compound  symmetry  system  functional  remark  result  experimental value
mercuric sulfide  C2, #5  -  rVV10  -  atomic volume 25.1 A^3/atom  HgS (F-43m): volume = 25.05 Å³/atom (diffraction)
AlPd$_{6}$Hf  P4/mmm, #123  point defect Zn$_{Pd}$ (next to 4 Hf and 8 Pd), 1 in every 24 substituted  r2SCAN+rVV10  doubtful  ΔE$_{sub}$ -0.10 eV  -
AlGaPAs  P3m1, #156  -  evGW0@r2SCAN  -  calculated largest spacing between adjacent energy levels near the Fermi level 1.982 eV; calculated HOMO-LUMO gap 1.982 eV  -
sodium hydrogen fluoride  Pnnm, #58  (001) slab, d$_{slab}$ = 6.9 Å  BLYP  -  calculated E$_{gap}$ 6.65 eV  -
Au$_{4}$SrBa$_{3}$  Im$\bar{3}$m, #229  neutral point defect V$_{Sr}$, 32-atom simulation cell, with respect to the elemental phases  DFT-r2SCAN  -  defect formation enthalpy ΔH$_{f}$ 1.36 eV  -
PtRu$_{6}$Nb$_{5}$  Immm, #71  (001) slab, d$_{slab}$ = 6.3 Å  DFT-HSE06  -  electronic density of states near the Fermi level (within about 0.2 eV) 0.629 states/eV per atom  -
TiNbSi4  C2/m  -  r2SCAN+SOC  doubtful: it includes the strain energy of another functional's geometry  formation energy -0.47 eV per atom  -
Ga$_{5}$InP$_{6}$  P$\bar{4}$m2, #115  -  SCAN  -  calculated largest spacing between adjacent energy levels near the Fermi level 1.733 eV; calculated HOMO-LUMO gap 1.733 eV  -